Simulation summary

Within r2SCAN+rVV10, sodium scandium sulfide (NaScS2) in R-3m is found to have a density of 2.76 g/cm³, an energy above the convex hull of competing phases of -174 meV atom⁻¹ and an E_coh of 4.91 eV atom⁻¹.
titanium tantalum carbide (TiTa3C4) in Pm-3m was studied in r²SCAN, where its cell volume per atom equals 10.9 Å³/atom.
The (101) facet of lithium zinc nitride (Li13Zn11N12) in P1 was studied in r²SCAN, where its specific surface energy equals 1.13 J m-2.
Within r2SCAN+rVV10, cubic perovskite SrNbO3 in Pm-3m is found to have a net magnetization of 0.00 μB per atom.
Within r²SCAN, scandium rhodium silicide (Sc6Rh16Si7) in Fm-3m is found to have a formation energy of -1.01 eV atom⁻¹.
Within r²SCAN, lithium copper oxide (LiCuO) in I4/mmm is found to have a cell volume per atom of 11.2 Å³/atom. In experiments on it, the volume is 11.50 Å³/atom (diffraction).
MgFeIr2 intermetallic in P4/mmm was studied in r²SCAN, where its density equals 13.69 g/cm³, its energy above the convex hull of competing phases equals 1 meV atom⁻¹, its E_coh equals 5.45 eV atom⁻¹ and its DOS(EF) equals 0.27 per eV per atom.
Cs2Ba3Au18 in R-3m was studied in r2SCAN+rVV10, where its density equals 12.57 g/cm³, its energy above the convex hull of competing phases equals 42 meV atom⁻¹, its E_coh equals 3.73 eV atom⁻¹ and its DOS(EF) equals 0.28 per eV per atom.
Within RPA, on RPBE's structures, the (001) facet of NbCuAg intermetallic in Cmme (sites: 1) is found to have a RPA adsorption energy of O of 2.10 eV.
Within r2SCAN+rVV10, potassium strontium antimonide (KSrSb) in F-43m is found to have a shear modulus G of 12 GPa and a Young's modulus of elasticity of 32 GPa.
N_O in TlIn(BO3)2 in R-3 was studied in r2SCAN, against HSE06's band edges, where its donor transition level below the conduction band minimum equals 3.02 eV, its acceptor energy level EA measured from the top of the valence band equals 2.30 eV and its ionization energy of the deepest defect level, measured from the nearer band edge equals 0.90 eV.
The (21-34) facet of yttrium scandium oxide (Y7ScO12) in R-3 was studied in r²SCAN, where its specific surface energy equals 1.35 J m-2.
Within r2SCAN+rVV10, the (10-10) facet of WC-type ZrS is found to have a specific surface energy of 1.86 J m-2.
Within r²SCAN, the (01-18) facet of scandium hafnium copper arsenide (ScHfCu2As3) in R3m is found to have a specific surface energy of 0.71 J m-2.
The (21-31) surface of VRu3Ir3 in P63/m was studied in r²SCAN, where its specific surface energy equals 3.15 J m-2.
Within r2SCAN+rVV10, SiOS in C2 is found to have a cell volume per atom of 20.1 Å³/atom.
scandium nickel arsenide (Sc2NiAs) in Cmcm was studied in r²SCAN, where its bulk elastic modulus equals 83 GPa.
The (0001) facet of ScZrPt6 intermetallic in P63/mmc was studied in the study of adsorption in BEEF-vdW (on RPBE's structures), where its Bayesian error estimate σ for the adsorption energy of hydrogen (BEEF-vdW) equals 0.13 eV, its σ(E_ads) of CO from the BEEF-vdW ensemble equals 0.33 eV and its BEEF-vdW ensemble uncertainty in the adsorption energy difference between H and CO equals 0.21 eV.
Sr6BeTh6F30 in R-3 was studied in DD-r2SCANH with spin-orbit coupling, where its excess of the smallest direct bandgap over the fundamental bandgap at the DD-r2SCANH level equals 0.04 eV.
Within r²SCAN, the (213) facet of AgCuZnGeS4 in I-4 (remark: may be polar) is found to have a specific surface energy of 0.58 J m-2.
Within r2SCAN+rVV10, thallium silver aluminum sulfide (TlAg2AlS4) in I-4 is found to have a density of 5.18 g/cm³, an energy above the convex hull of competing phases of 28 meV atom⁻¹ and an E_coh of 3.64 eV atom⁻¹.
scandium zirconium lead boride (Sc4Zr7Pb2B20) in P-6m2 was studied in r²SCAN, where its net magnetization equals 0.00 μB per atom.
CsMgScSe2S in P2/m was studied in HSE, where its calculated band gap equals 1.96 eV.
rubidium copper iodide (RbCu2I3) in Cmcm was studied in HSE06 with spin-orbit coupling, where its difference between the direct and fundamental band gaps (HSE06+SOC) equals 0.00 eV and its SOC-induced band gap narrowing (HSE06) equals 0.20 eV.
The (112) surface of NaLiSb2Se4 in Imma was studied in r2SCAN+rVV10, where its specific surface energy equals 0.39 J m-2.
Within r2SCAN+rVV10, the (101) facet of zirconium silicide (Zr2Si) in I4/mcm is found to have a specific surface energy of 2.32 J m-2.
Within evGW0, zircon-type ScAsO4 in I41/amd is found to have a calculated band gap of 7.30 eV.
nickel molybdenum oxide (Ni2MoO6) in P321 was studied in r2SCAN+U, where its cell volume per atom equals 9.9 Å³/atom.
The (001) facet of Fe3Ga2 intermetallic in P4/mmm was studied in r²SCAN, where its electron work function equals 4.53 eV.
Sc3SbTe2 in Immm was studied in r2SCAN+rVV10, where its cell volume per atom equals 25.2 Å³/atom.
NaPd3 intermetallic in P63/mmc was studied in r²SCAN (remark: the magnetic order is undecided), where its net magnetization equals 0.13 μB per atom.
Li7MgCd4AlGe3O16 in P1 was studied in HSEsol, where its density equals 4.64 g/cm³ and its energy above the convex hull of competing phases equals 27 meV atom⁻¹.